Calculated properties

## cubic cobalt diselenide
LAK results
spin magnetic moment μS on the cobalt atom: 2.45 μB

## monoclinic gallium(III) oxide
GGA-PBE results
calculated direct band gap: 2.00 eV
experimental value: smallest direct gap = 4.9 eV (β, ARPES)

## C15 HfCo2 in Fd-3m
vdW-DF-cx results
formation energy per atom: -0.40 eV per atom
experimental value: formation enthalpy = -118.2 kJ/mol, or -0.4084 eV/atom (298 K, direct synthesis calorimetry)

## aluminum tribromide in P21/c, No. 14
r2SCAN meta-GGA results
formation energy per atom: -1.26 eV per atom
experimental value: formation enthalpy = -527.2 kJ/mol (monoclinic, 298 K)

## HoPO4 in I41/amd
HSE06 hybrid DFT results
remark: the highest of several in any direction
longitudinal optical phonon frequency at the Γ point: 1205 cm^-1

## Heusler LiPd2Ge in Fm-3m
r2SCAN meta-GGA results
cell volume per atom: 13.7 Å3/atom

## pyrite-type osmium ditelluride
vdW-DF-cx results
cell volume per atom: 22.0 Å3/atom
experimental value: volume = 21.81 Å³/atom (diffraction)

## Pd2Al in Pnma, No. 62
r2SCAN-L results
cell length a: 5.475 Å
b-axis length: 4.083 Å
cell parameter along the c axis: 7.840 Å

## δ3-molybdenum mononitride
revPBE+D3 results
elastic constant C33: 786 GPa
elastic constant C44: 296 GPa
elastic constant C66: 185 GPa

## fangite (Tl3AsS4)
rVV10 results
cell volume per atom: 28.3 Å3/atom
experimental value: volume = 27.39 Å³/atom (diffraction)

## magnetite (ferroferric oxide) in Fd-3m, No. 227
r2SCAN meta-GGA results
cohesive energy per atom: 5.26 eV per atom
experimental value: cohesive energy = 3364 kJ/mol (298.15 K, atomisation enthalpy at 298 K)

## K2EuGeSe5 in P21/c, No. 14
GGA-PBE results
remark: it relaxed far from the starting structure; in its own antiferromagnetic order
total magnetic moment per atom: 0.00 μB per atom

## Sr3Cr2O8 in R-3m, No. 166
HSEsol results
calculated electronic band gap: 2.21 eV

## Ru2VGe in Fm-3m, No. 225
B3LYP results
cell volume per atom: 13.8 Å3/atom

## monoclinic nickel diphosphide
HSEsol results
calculated direct band gap: 1.37 eV
experimental value: optical gap = 0.73 eV (300 K, direct)

## cubic yttria in Ia-3, No. 206
BLYP results
sound velocity, longitudinal: 6.68 km/s
transverse elastic wave velocity: 3.60 km/s
Debye temp.: 479 K
experimental value: longitudinal speed of sound = 6.876 km/s (polycrystal, 99.99% dense, ultrasonic pulse-echo), transverse speed of sound = 3.67 km/s (polycrystal, 99.99% dense, ultrasonic pulse-echo), Debye temperature = 465 K (cubic, single crystal)